First-principles data

According to HSE, tetragonal Sc$_2$Pd$_2$Pb [P4/mbm] (+1.5% biaxial strain in the (110) plane) has a volume of 20 Å³/atom.
At the GGA-PBEsol level, tetragonal MnCo$_5$Ga$_4$ [P4/mmm] shows a volume of 11 Å³/atom.
At the GGA-PBEsol level, monoclinic W$_2$S$_3$ [P2$_1$/m] (-0.5% biaxial strain in the (001) plane) shows a volume of 16 Å³/atom.
At the LDA level, hexagonal Sr$_2$NiCuAs$_2$ [P-6m2] shows a volume of 21 Å³/atom.
According to PET-OMat-S (machine-learned potential), YSc2Pd3 [P4/mmm] (at 2.5 GPa) has a volume of 19 Å³/atom.
At the GGA-PBEsol level, trigonal Pt$_2$In$_3$ [P-3m1] (-3% uniaxial strain along [0001]) shows a volume of 20 Å³/atom.
According to PET-OMAD-S (machine-learned potential), monoclinic W$_2$Co$_2$NiRh [C2] (+0.8% biaxial strain in the (001) plane) has a volume of 13 Å³/atom.
According to r²SCAN, triclinic Al$_3$InP$_4$S$_{12}$Se$_4$ [P1] has a volume of 24 Å³/atom.
At the GGA-PBEsol level, tetragonal Pt$_4$Ni$_3$Sn [I4/mmm] (spins alternating (100) planes) shows a volume of 14 Å³/atom.
At the optPBE-vdW level, Ru2RhAl [P4/mmm] shows a volume of 14 Å³/atom.
According to GGA-PBEsol, orthorhombic Hf$_2$SiGe [Pmmm] has a volume of 18 Å³/atom.
At the GGA-PBEsol level, monoclinic NbW$_2$Mo$_8$ [C2/m] shows a volume of 16 Å³/atom.
At the PET-MAD-S 1.6 (machine-learned potential) level, tetragonal LiAgIn$_2$Se$_4$ [I-4] shows a volume of 27 Å³/atom.
At the HSE level, rhombohedral Fe$_4$ZnGa$_3$ [R-3m] shows a volume of 14 Å³/atom.
According to GFN1-xTB (tight binding), monoclinic Nb$_{10}$Mo [C2/m] has a volume of 19 Å³/atom.
At the GGA-PBEsol level, InTe2 [P-3m1] (-0.5% biaxial strain in the (10-10) plane) shows a volume of 29 Å³/atom.
Experiment gives C12H28NiP2Se4 (P21/c) at ambient pressure a volume of 10.85 Å³/atom (100 K, diffraction). According to r²SCAN+rVV10, monoclinic C$_{12}$H$_{28}$NiP$_2$Se$_4$ [P2$_1$/c] (at 4.5 GPa) has a volume of 9 Å³/atom.
At the MACE-MPA-0 (machine-learned potential) level, monoclinic LaY$_3$Ge$_2$Mo$_2$O$_{16}$ [C2] (-1.5% biaxial strain in the (010) plane) shows a volume of 13 Å³/atom.
At the PET-MAD-S 1.6 (machine-learned potential) level, rhombohedral Sn$_6$Si$_3$C [R3m] shows a volume of 27 Å³/atom.
According to SG4, rhombohedral In$_4$AlN$_4$As [R3m] (+1.2% uniaxial strain along [0001]) has a volume of 16 Å³/atom.
As measured, CoSi2 (Fm-3m) has a volume of 12.87 Å³/atom (diffraction). According to r²SCAN, monoclinic CoSi$_2$ [C2/m] has a volume of 12 Å³/atom.
According to SevenNet-l3i5 (machine-learned potential), tetragonal CrPt$_6$Tl [P4/mmm] has a volume of 16 Å³/atom.
According to r²SCAN+D3(BJ), HfSnTe4 [P-3m1] (at 8 GPa) has a volume of 27 Å³/atom.
According to r²SCAN-L, Ca3CdO [Pm-3m] has a volume of 23 Å³/atom.
According to HSE, Cd2Hg3ZnTe6 [Cm] (at 4 GPa) has a volume of 32 Å³/atom.
At the TPSS level, tetragonal TaW$_7$ [P4/mmm] shows a volume of 16 Å³/atom.
At the vdW-DF-cx level, hexagonal LuAu$_2$ [P6/mmm] (+2.4% uniaxial strain along [0001]) shows a volume of 20 Å³/atom.
At the MACE-MPA-0 (machine-learned potential) level, monoclinic Sn$_3$GeTe$_4$ [P2/c] (-3% uniaxial strain along [001]) shows a volume of 31 Å³/atom.
According to HSE, tetragonal WNi$_8$ [I4/mmm] (+1.2% uniaxial strain along [100]) has a volume of 11 Å³/atom.
According to PET-MAD-S 1.6 (machine-learned potential), rhombohedral Ta$_2$Si$_3$C$_2$Ge$_3$ [R3m] has a volume of 17 Å³/atom.
At the N12 level, CsCl-type CoSi [Pm-3m] (+1.6% uniaxial strain along [001]) shows a volume of 11 Å³/atom.
According to GGA-PBEsol, Sr2Si3 [Cmcm] (-1.2% biaxial strain in the (001) plane) has a volume of 24 Å³/atom.